Calculated properties

Q: What does HSE06 give for a V_Se (q = 0) center (next to 1 Al, 2 Cr and 1 Zn) in AlCr3Zn2Se8 (R-3m) (28-atom supercell, elemental reference states) (remark: doubtful: it includes the strain energy of another functional's geometry)?
A: The ΔE_f is 2.9 eV.

Task: estimate the r2SCAN+rVV10 result for Ti4MgN5(010) surface (Immm) (8.4 Å thick film).
Answer: DOS near E_F (about ±0.2 eV) 0.300 states/eV per atom

Task: estimate the PBEsol result for the (111) surface of Na (Im-3m) (19.3 Å film).
Answer: vacuum work function 2.7 eV
Experimentally, Na (Im-3m) has a work function of 2.75 eV.

Task: estimate the MACE-MPA-0 (machine-learned potential) result for CuBa2Si2O7 (P-421m).
Answer: atomic volume 16 Å^3/atom
Measurements on it find a volume of 15.19 Å³/atom (diffraction).

Task: estimate the HSE06 result for a B_i (q = 0) center in AgNiSr3 (P-1) (simulation box of 30 atoms).
Answer: DOS near E_F (about ±0.4 eV) 0.619 states/eV per atom

Task: estimate the HSE06 result for GaPdRu2Sc4(11-20) surface (R-3m) (4.5 Å thick film).
Answer: DOS near E_F (about ±0.2 eV) 0.577 states/eV per atom

Task: estimate the r2SCAN result for InCu2Hf (Fm-3m).
Answer: atomic volume 16 Å^3/atom

Task: estimate the PBEsol result for Sn6Ni4Y (I-42m).
Answer: lowest zone-center optical phonon frequency (negative if imaginary) 43.27 cm⁻¹

Task: estimate the PBEsol result for a Sb_P center in ordered ScP0.5As0.5 (R-3m) (on 1 of 13 sublattice sites).
Answer: DOS near E_F (about ±0.4 eV) 0.167 states/eV per atom

Q: What does r2SCAN+rVV10 give for Ti2MnSe4S2 (C2/m)?
A: The enthalpy of formation is -1.2 eV atom⁻¹.

Q: What does r2SCAN give for a B_C center (site 2 of 4) in Nb2Ta5C7 (R-3m) (4.76% B doping)?
A: The DOS near E_F (about ±0.4 eV) is 0.313 states/eV per atom.

Task: estimate the PBEsol result for a V_Ru (q = 0) center in glaserite-type Ru2NaRb3O8 (simulation box of 42 atoms).
Answer: net spin magnetisation per cell 16 Bohr magnetons and maximum local spin moment 1.502 Bohr magnetons

Task: estimate the BEEF-vdW result for a V_O (q = 0) center (site 9 of 10) in CuLi6B4O10 (P1) (simulation box of 42 atoms) (remark: doubtful: the moment doesn't fit the electron count, so bands are partly filled on this k-mesh).
Answer: net spin magnetisation per cell 0.719 Bohr magnetons and maximum local spin moment 0.276 Bohr magnetons

Task: estimate the OFR2 result for PbSe (P63/mmc).
Answer: calculated bandgap 0.0 eV
In experiments on PbSe (phase not stated), the band gap is 0.26 eV (300 K, thermal band gap).

Task: estimate the r2SCAN result for the (010) surface of TiNb3Ga2 (Cmmm) (13.0 Å film).
Answer: vacuum work function 4.3 eV

Q: What does vdW-DF-cx give for an Au_Pd center (site 3 of 3) in Sn3Pd4Sr2As (P-4m2) (on 1 of 16 sublattice sites) (remark: doubtful: it includes the strain energy of another functional's geometry)?
A: The substitution energy E_sub is 0.5 eV.

Task: estimate the HSE06 result for a Ta_Rh (q = 0) center (next to 12 Rh) in Rh7Ta (Fm-3m) (32-atom host supercell, Rh-rich regime) (remark: doubtful: it includes the strain energy of another functional's geometry).
Answer: ΔE_f -0.2 eV

Q: What does WC give for Cr4AgZnTe8 (F-43m)?
A: The net spin moment is 0.8 Bohr magnetons per atom.

Task: estimate the HSE06 result for Ni3Pt(11-20) surface (R-3m) (3.9 Å thick film).
Answer: DOS near E_F (about ±0.2 eV) 0.281 states/eV per atom, spin polarisation near the Fermi level -5.99 % and maximum local spin moment 1.264 Bohr magnetons

Q: What does HSEsol give for InPd2BaGe(100) surface (P4/nmm) (9.0 Å thick film)?
A: The vacuum work function is 3.3 eV.

Task: estimate the r2SCAN result for TaTi2Ge2 (P4/mbm).
Answer: second-order elastic constant C33 214.7 GPa, second-order elastic constant C44 111.1 GPa, Poisson's ratio (Voigt–Reuss–Hill average) 0.249, polycrystalline longitudinal elastic wave velocity v_l 5.800 km s⁻¹, polycrystalline transverse sound velocity 3.354 km s⁻¹ and Debye temperature from elastic constants 439.7 K

Task: estimate the PBEsol result for Pb2AlNaO6 (R3) (remark: doubtful).
Answer: direction-averaged optical dielectric constant 6.291 and zero-frequency electronic refractive index (directional average) 2.508

Task: estimate the BEEF-vdW result for alpha-USi2(100) surface (7.7 Å thick film).
Answer: DOS near E_F (about ±0.2 eV) 2.529 states/eV per atom

Q: What does PBEsol+DMFT give for VCa5O6 (C2/m) (remark: not the ground state)?
A: The largest screened d-shell local moment in the paramagnetic phase is 2.935 Bohr magnetons and the largest instantaneous d-electron local moment is 3.004 Bohr magnetons.